rutile-type iridium oxide | r2SCAN | density of states within about 0.2 eV of the Fermi level: 0.472 states/eV per atom | Drude plasma energy (mean over directions): 3.920 eV | Drude plasma energy (in the basal plane): 4.248 eV | Drude plasma energy (along c): 3.165 eV | resistivity times mean free path, ρλ (mean over directions): 11.96 10⁻¹⁶ Ω m² | resistivity times mean free path, ρλ (in the basal plane): 10.61 10⁻¹⁶ Ω m²
zinc-blende silicon carbide, +1.2% [110] uniaxial strain | EDIP (force field) | volume: 10.4 Å³ per atom [lab value: unstrained SiC (F-43m): volume 10.35 Å³/atom (diffraction)]
GeSi₃ (space group P-4m2) | PBEsol | computed smallest direct gap: 0.522 eV
hexagonal LaCl3 (space group P63/m), -3% biaxial strain in the (0001) plane | PBEsol | lowest optical phonon at the zone centre (negative if imaginary): 83.14 cm⁻¹ | mean lattice thermal conductivity at 300 K: 2.777 W/(m K) | lattice thermal conductivity across the c axis at 300 K: 2.250 W/(m K) | lattice thermal conductivity along the c axis at 300 K: 3.830 W/(m K) | mean lattice thermal conductivity at 300 K with a single isotope of each element: 2.801 W/(m K)
GaAl₂P₂As (space group I-4m2) | GFN1-xTB (tight binding) (remark: without LO-TO splitting) | top optical phonon: 400 cm⁻¹
cadmium germanium nitride (space group R3m) | PET-OMAD-S (machine-learned potential) | bulk modulus: 127 GPa
CdI2-type palladium ditelluride, +1.6% equibiaxial strain in (0001), other strain components zero | SevenNet-0 (machine-learned potential) | energy relative to the unstrained cell: 4.129 meV/atom | mean in-plane stress, positive in tension: 1.558 GPa
zinc-blende AlAs (space group F-43m), -3% uniaxial strain along [111] | PBE | volume: 23.2 Å³ per atom [lab value: unstrained AlAs (F-43m): volume 22.67 Å³/atom (diffraction)]
CdInGaTe₄ (space group I-4) | r2SCAN+rVV10 (remark: doubtful: it includes the strain energy of another functional's geometry) | energy of mixing from CdIn2Te4 and CdGa2Te4 in the I-4 structure: -2.570 meV/atom
ZrSiC2 (space group R3m), +1.5% uniaxial strain along [0001] | SevenNet-l3i5 (machine-learned potential) | volume: 14.0 Å³ per atom
CsK₃Cl₄ (space group Pm-3m) | PBEsol | volume: 33.9 Å³ per atom
TaTiGe₂Si₂ (space group F222) | r2SCAN | density of states within about 0.2 eV of the Fermi level: 0.268 states/eV per atom | shear modulus (Hill average): 116.6 GPa | Young's modulus (Hill average): 279.5 GPa | Drude plasma energy (mean over directions): 4.305 eV | resistivity times mean free path, ρλ (mean over directions): 20.34 10⁻¹⁶ Ω m² | Poisson's ratio (Hill average): 0.199
Al₅BN₆ (space group P31m) | PBEsol | computed band gap: 4.44 eV
wurtzite magnesium oxide (space group P6₃mc), cell parameters taken from ZnO | HSE06@PBE | computed smallest direct gap: 5.319 eV [lab value: unstrained MgO (Fm-3m): band gap 7.8 eV]
half-Heusler LuPdSb (space group F-43m) | PBEsol | Poisson's ratio (Hill average): 0.293 | longitudinal speed of sound in a polycrystal: 4.121 km/s | transverse speed of sound in a polycrystal: 2.230 km/s | elastic Debye temperature: 263.6 K
In2AlP2As (space group P3m1) | PBEsol | elastic constant C13: 38.39 GPa | elastic constant C33: 129.8 GPa | elastic constant C44: 29.98 GPa | Poisson's ratio (Hill average): 0.287 | Vickers hardness (empirical estimate): 5.170 GPa | longitudinal speed of sound in a polycrystal: 5.072 km/s
A15-type V₃Ge | LDA (VWN) | computed band gap: 0.00 eV [lab value: band gap 0 eV (A15, a metal, no gap)]
shandite Rh₃Sn₂S₂ | PW91 | volume: 18.5 Å³ per atom
K₃LiBr₄ (space group Pm-3m) | PBEsol | hole mass (harmonic mean over directions): 1.143 m_e | shear modulus (Hill average): 9.17 GPa | Young's modulus (Hill average): 23.45 GPa | highest zone-centre vibration of the computed cell: 150.3 cm⁻¹ | Poisson's ratio (Hill average): 0.278 | longitudinal speed of sound in a polycrystal: 3.220 km/s
β-tin, pressurized to 1 GPa | LDA+SOC | density of states within about 0.2 eV of the Fermi level: 0.442 states/eV per atom | mean Fermi velocity: 13.04 10⁵ m/s
L12 Pt₃Sn | PET-MAD-S 1.6 (machine-learned potential) | volume: 16.2 Å³ per atom [lab value: volume 16.00 Å³/atom (diffraction)]
SrCaGa₈ (space group Cmmm) | PBE | bulk modulus: 50 GPa
LiCu₂P₂ (space group I4/mmm) | r2SCAN+rVV10 | volume: 14.0 Å³ per atom [lab value: volume 14.43 Å³/atom (diffraction)]
ruthenium monosilicide (space group P2₁3), cell parameters taken from FeSi | PBEsol | mean distance to the nearest neighbour: 2.284 Å | mean distance from the Ru site to its 13 nearest neighbours: 2.521 Å